Simulation summary

| formula | space group | system | method | remark | result | experimental value |
|---|---|---|---|---|---|---|
| Co3IrNi | Cm, monoclinic | - | DFT-PBEsol | - | bulk modulus 234 GPa | - |
| HfAu2Ga | P4/mmm | - | SevenNet-l3i5 (machine-learned potential) | doubtful: it relaxed to a cell whose proportions differ from the given one's by over 8% | elastic constant C11 102.7 GPa; elastic constant C12 90.09 GPa; elastic constant C13 71.10 GPa; elastic constant C33 89.79 GPa; elastic constant C44 -17.52 GPa | - |
| In7As2Sb5 | R3m | - | PET-OMAD-S+D3(BJ) (machine-learned potential) | - | formation energy -0.01 eV per atom | - |
| MgHf2Pd3 | P4/mmm, tetragonal | - | PET-OMat-S (machine-learned potential) | - | shear modulus (Hill average) 28.11 GPa; Young's modulus (Hill average) 77.09 GPa; elastic constant C11 119.7 GPa; elastic constant C12 99.05 GPa; elastic constant C13 85.04 GPa; elastic constant C33 122.1 GPa | - |
| Sc2InAlN4 | R-3m, rhombohedral | biaxially strained by -1.5% in the (0001) plane | rMS-RPBEl | - | energy relative to the unstrained cell 8.280 meV/atom; mean in-plane stress, positive in tension -7.686 GPa | - |
| Pb2FeO2F2 | I4/mmm, tetragonal | - | HSE03 | - | volume 15.7 Å³ per atom | - |
| ordered SnS1.5Se0.5 | Ima2, orthorhombic | - | DFT-HSE06 | - | calculated smallest direct gap 1.629 eV | - |
| Ga4BSb5 | Imm2 | - | DFT-r2SCAN | - | formation energy -0.05 eV per atom | - |
| Ga5N3As2 | R3m, rhombohedral | external pressure of 7.5 GPa | DFT-PBEsol | - | lowest optical phonon at the zone centre (negative if imaginary) 27.47 cm⁻¹ | - |
| Lu2Si2O7 | Fd-3m, cubic | - | DFT-HSE06 | - | calculated band gap 7.00 eV | Lu2Si2O7 (C2/m): optical gap 7.15 eV (10 K, exciton peak in synchrotron VUV luminescence excitation) |
| YCuSe2 | Pnma, orthorhombic | - | PET-OMat-S (machine-learned potential) | without LO-TO splitting | highest zone-center phonon frequency 239 cm⁻¹ | - |
| GaB2N2P | I-4m2, tetragonal | biaxially strained by -1% in the (110) plane | DFT-PBEsol | - | calculated smallest direct gap 0.764 eV | - |
| SbInO3 | Pna2_1, orthorhombic | - | DFT-PBEsol | - | static dielectric constant 41.4 | - |
| CuSiAsS | R3m, rhombohedral | - | AM05 | doubtful: it includes the strain energy of another functional's geometry | formation energy -0.24 eV per atom | - |
| PbB2SeS3 | C2 | - | TASK | - | hole mass (harmonic mean over directions) 0.527 m_e | - |
| WCoGe | P6_3mc, hexagonal | - | HSE12s+SOC | - | calculated band gap 0.00 eV | - |
| Ca7Be | P-6m2, hexagonal | - | DFT-r2SCAN | - | density of states within about 0.4 eV of the Fermi level 1.119 states/eV per atom | - |
| SrAg2PtGe | I4mm, tetragonal | - | DFT-r2SCAN | - | resistivity from phonons at 300 K (in the basal plane) 31.01 μΩ cm; resistivity from phonons at 300 K (along c) 16.73 μΩ cm; electron-phonon coupling constant λ 0.514; electrons' mean free path at 300 K 6.286 nm | - |
| Sc3As2S | Immm | -3% biaxial strain in the (100) plane, other dimensions held | DFT-r2SCAN | doubtful: the average over energy may be far from the value at the Fermi level itself, and can even change the other way | density of states within about 0.2 eV of the Fermi level 0.275 states/eV per atom | - |
| Sr2FeAgO6 | R-3 | - | DFT-HSE06 | - | largest spin moment on one atom 3.150 μB | - |
| WPt2 | Immm | +1% biaxial strain in the (001) plane | PET-OMAD-S (machine-learned potential) | without LO-TO splitting | highest zone-center phonon frequency 189 cm⁻¹ | - |
| AcAgOS | P4/nmm, tetragonal | - | MS2 | - | mean electron effective mass 0.26 electron masses | - |
| CoNiGa2Ge2 | P-4m2, tetragonal | - | DFT (LDA) | - | calculated band gap 0.00 eV | - |
| HfZr2NbN4 | I4/mmm, tetragonal | - | PET-OMat-S (machine-learned potential) | - | volume 11.7 Å³ per atom | - |